Computed values

Compound	Symmetry	Case	Method	Remark	Electron work function [eV]	measured
Ga/Ru(0001) surface alloy with 0.25 ML Ga in the top layer	-	-	RPBE	the added element's arrangement is assumed	4.6	-
NiSi (nickel monosilicide)	Pnma, No. 62	(001) surface, outer planes as cut: Si/Ni/Ni/Si at depths of 0.0/0.6/1.3/1.9 Å, axes: 5.2 × 3.4 × 5.6 Å	optB88-vdW//rev-vdW-DF2	not checked against measurements	4.7	NiSi (Pnma): work function = 4.84 eV
MoSi2	I4/mmm	(102) surface, outer planes as cut: Mo/Si/Si/Mo at depths of 0.0/0.4/0.8/1.2 Å, axes: 3.2 × 3.2 × 7.9 Å	optB88-vdW//rev-vdW-DF2	not checked against measurements	4.3	MoSi2 (I4/mmm): work function = 4.5 eV
Ir (iridium)	Fm-3m, No. 225	(11 -1 1) surface, miscut from (100), without reconstruction	DFT-PBEsol	not checked against measurements	5.6	-
Cu(110) under 3% of biaxial compression	-	-	RPBE	-	4.1	-
NiAl (nickel monoaluminide)	Pm-3m, No. 221	(211) surface, bulk cleaved between atomic layers separated by 1.17 Å, 16.3 Å slab with Ni and Al in each outermost layer, after relaxation in the 1×1 in-plane cell	DFT-r2SCAN	-	4.5	NiAl (CsCl structure (B2), Pm-3m): work function = 4.81 eV ((110) face, photoemission low-energy cutoff)
VSi2 (vanadium disilicide)	P6_222, No. 180	(10-12) surface, outer planes as cut: Si2/Si/VSi/V at depths of 0.0/0.4/0.8/1.2 Å	r2SCAN+rVV10//rev-vdW-DF2	not checked against measurements	4.9	VSi2 (P6222): work function = 3.2 eV (298 K)
TiSi (titanium monosilicide)	Pnma, No. 62	(111) surface, outer planes as cut: Si/Ti/Si/Ti at depths of 0.0/0.6/0.8/1.0 Å, axes: 6.5 × 3.6 × 5.0 Å	r2SCAN+rVV10//rev-vdW-DF2	not checked against measurements	4.5	-